First-principles data

When a (1-20)-oriented surface of BaHf7RuO16 (space group P1, #1) is calculated with r2SCAN meta-GGA (remark: may be polar), the E_surf is 1.0 J/m2.

When Ba2SrMoO6 (space group P21/c, #14) is calculated with G0W0@r2SCAN (with r2SCAN's spin-orbit coupling added), the minimum vertical band gap from one-shot GW with spin-orbit coupling is 4.08 eV and the lowest direct bandgap relative to the fundamental bandgap (one-shot GW with spin-orbit interaction) is 0.06 eV.

We ran HSE06 hybrid DFT on CuGeAsS (space group Pca21, #29) and found that its calculated band gap is 1.0 eV.

We ran r2SCAN+rVV10 on Hf2NbGe2 (space group P4/mbm) and found that its volume is 18 Å³/atom.

We ran r2SCAN meta-GGA on δ-WO3 and found that its volume is 13 Å³/atom. Experimentally, WO3 (P-1) has a volume of 13.19 Å³/atom (diffraction).

We ran r2SCAN+U+rVV10 on Mn3PtO8 (space group R-3m, #166) (remark: the magnetic order is undecided) and found that its maximum local magnetic moment is 2.75 μ_B, its volume magnetization μ0M is 0.81 T and its energy advantage of parallel spin alignment over the best alternative arrangement is 0.0 meV per magnetic atom.

When Ge2SiAs3 (space group C2/m) is calculated with r2SCAN meta-GGA, the calculated minimum direct band gap is 1.40 eV.

We ran r2SCAN+rVV10 on a (010)-oriented surface of Ta2Pt3S8 (space group Pbam, #55) and found that its E_surf is 0.5 J/m2.